{"compound": "MgCd2S2Te", "space_group": "P3m1", "system": "neutral cadmium vacancy (next to 4 S), 24-atom cell", "method": "HSE06", "calculated largest eigenvalue gap in the neighborhood of the Fermi level [eV]": 1.872, "calculated occupied-unoccupied gap [eV]": 0.000}
{"compound": "Ga4AlP2As3", "space_group": "Imm2", "method": "HSE06", "calculated largest eigenvalue gap in the neighborhood of the Fermi level [eV]": 1.971, "calculated occupied-unoccupied gap [eV]": 1.971}
{"compound": "sinoite (Si2N2O)", "system": "tin dopant on a silicon site, 1 in 16", "method": "evGW@r2SCAN", "calculated largest eigenvalue gap in the neighborhood of the Fermi level [eV]": 7.112, "calculated occupied-unoccupied gap [eV]": 7.112}
{"compound": "BaCaC2O6", "space_group": "P21/m", "system": "sulfur dopant on an oxygen site (site 4 of 4), 1 in 24", "method": "HSE06", "calculated largest eigenvalue gap in the neighborhood of the Fermi level [eV]": 5.792, "calculated occupied-unoccupied gap [eV]": 5.792}
{"compound": "2H-ScCuO2", "system": "rhenium dopant on a scandium site, 12.5% Re", "expt.": "undoped ScCuO2 (phase not stated): band gap 3.5 eV", "method": "HSE06", "remark": "doubtful", "calculated largest eigenvalue gap in the neighborhood of the Fermi level [eV]": 1.460}
{"compound": "CdSiP2", "space_group": "I-42d", "system": "beryllium dopant on a cadmium site, 1 in 8", "expt.": "undoped CdSiP2 (I-42d): band gap 2.2 eV", "method": "HSE12", "calculated largest eigenvalue gap in the neighborhood of the Fermi level [eV]": 2.116, "calculated occupied-unoccupied gap [eV]": 2.116}
{"compound": "Ca4IrO6", "space_group": "R-3c", "system": "hafnium dopant on a calcium site (6-fold site), 1 in 16", "method": "PBEsol", "calculated largest eigenvalue gap in the neighborhood of the Fermi level [eV]": 2.436, "calculated occupied-unoccupied gap [eV]": 0.000}
{"compound": "Ba5SnS6", "space_group": "C2/m", "method": "HSE06", "calculated largest eigenvalue gap in the neighborhood of the Fermi level [eV]": 2.587, "calculated occupied-unoccupied gap [eV]": 2.587}
{"compound": "SrGeF6", "space_group": "R-3", "system": "neutral strontium vacancy, 32-atom cell", "method": "r2SCAN", "calculated largest eigenvalue gap in the neighborhood of the Fermi level [eV]": 7.132, "calculated occupied-unoccupied gap [eV]": 0.000}
{"compound": "MgZn6O7", "space_group": "Imm2", "system": "neutral oxygen self-interstitial, 28-atom cell", "method": "PBE0", "calculated largest eigenvalue gap in the neighborhood of the Fermi level [eV]": 3.576, "calculated occupied-unoccupied gap [eV]": 3.576}
{"compound": "alpha-Cs2CdI4", "space_group": "P21/m", "system": "Au substituting for Cd, 1 in 4", "method": "optB86b-vdW", "calculated largest eigenvalue gap in the neighborhood of the Fermi level [eV]": 2.354, "calculated occupied-unoccupied gap [eV]": 0.000}
{"compound": "BeZnS2", "space_group": "Pna21", "method": "HISS", "calculated largest eigenvalue gap in the neighborhood of the Fermi level [eV]": 5.153, "calculated occupied-unoccupied gap [eV]": 5.153}
{"compound": "γ-GaSe", "system": "zirconium dopant on a gallium site (site 1 of 2), 1 in 14", "expt.": "undoped GaSe (R3m): band gap 2.0 eV", "method": "r2SCAN+D3(BJ)", "calculated largest eigenvalue gap in the neighborhood of the Fermi level [eV]": 0.932, "calculated occupied-unoccupied gap [eV]": 0.000}
{"compound": "BiNbO4", "space_group": "I41/a", "system": "neutral niobium vacancy, 24-atom cell", "expt.": "undoped BiNbO4 (phase not stated): band gap 3.5 eV", "method": "r2SCAN", "calculated largest eigenvalue gap in the neighborhood of the Fermi level [eV]": 1.271, "calculated occupied-unoccupied gap [eV]": 0.000}
{"compound": "hexagonal perovskite Ba5Ta4O15", "system": "copper dopant on a tantalum site (3-fold site), 1 in 4", "expt.": "undoped Ba5Ta4O15 (hexagonal layered perovskite, P-3m1): optical gap 3.97 eV (powder, 298 K, UV-vis diffuse reflectance)", "method": "HSE06", "calculated largest eigenvalue gap in the neighborhood of the Fermi level [eV]": 2.932, "calculated occupied-unoccupied gap [eV]": 1.339}
{"compound": "Na2IrF6", "space_group": "P-31m", "system": "neutral Na vacancy, 27-atom cell", "method": "LDA", "calculated largest eigenvalue gap in the neighborhood of the Fermi level [eV]": 2.380, "calculated occupied-unoccupied gap [eV]": 0.000}